Simulation summary

CHGNet 0.3.0 (machine-learned potential) run on CGeSi2 in Pmc2_1, under biaxial strain of -1.5% in the (100) plane (remark: doubtful: it relaxed to a cell whose proportions differ from the given one's by over 8%) finished: volume = 15 Å³/atom
PBEsol run on GaNiO3 in P6_3/mmc finished: volume = 10 Å³/atom
r2SCAN+D3(BJ) run on InSbSeTe2 in R3m finished: volume = 30 Å³/atom
r²SCAN run on B7N5P2 in R3m finished: volume = 7 Å³/atom
r²SCAN run on orthorhombic barium silicide, under biaxial strain of +3.6% in the (100) plane finished: volume = 31 Å³/atom [lab value: unstrained BaSi2 (Pnma): volume = 29.03 Å³/atom (diffraction)]
PET-OMat-S (machine-learned potential) run on Bi2GeS2Te2 in Pmm2, P = 2 GPa finished: volume = 29 Å³/atom
PBEsol run on Cs3FO4 in I4/mmm finished: volume = 23 Å³/atom
PBEsol run on TaW5 in P4/mmm finished: volume = 16 Å³/atom
PBEsol run on CoSn in P21/c finished: volume = 15 Å³/atom
PBEsol run on GdLi3Sb2 in P-3m1 finished: volume = 21 Å³/atom
SevenNet-0 (machine-learned potential) run on CoGeOs2 in F-43m finished: volume = 14 Å³/atom
rev-vdW-DF2 run on BiGe2In3Te8 in Pm finished: volume = 31 Å³/atom